Calculated properties

formula, space group, functional, remark, result, observed
hexagonal perovskite Cl3NiRb, -, r2SCAN, -, atomic volume 25 Å³/atom, volume 24.74 Å³/atom (diffraction)
orthorhombic Co5Fe6Ni, Cmmm, EAM (force field), -, B0 177 GPa, -
tetragonal CuInO2, P4mm, PBE, -, electronic DOS in a window of about ±0.2 eV centered on the Fermi energy 0.370 states/eV per atom; mean Fermi speed 4.883 10⁵ m/s, -
HfZr4V2N7, Cm, PET-MAD-S 1.6 (machine-learned potential), without LO-TO splitting, maximum zone-center phonon frequency (no LO-TO splitting) 567 cm^-1, -